DFT results

In3Al2As5 (C2/m) by PET-OMat-S (machine-learned potential) → volume 22 Å³ per atom
Ag9Zn (Pmmm) by r2SCAN+SOC → volume 17 Å³ per atom
tungstia (P4/nmm) by PBEsol → volume 14 Å³ per atom [measured: volume = 13.83 Å³/atom (diffraction)]
Hf3PtS7Se (P3m1) by rev-vdW-DF2 → volume 21 Å³ per atom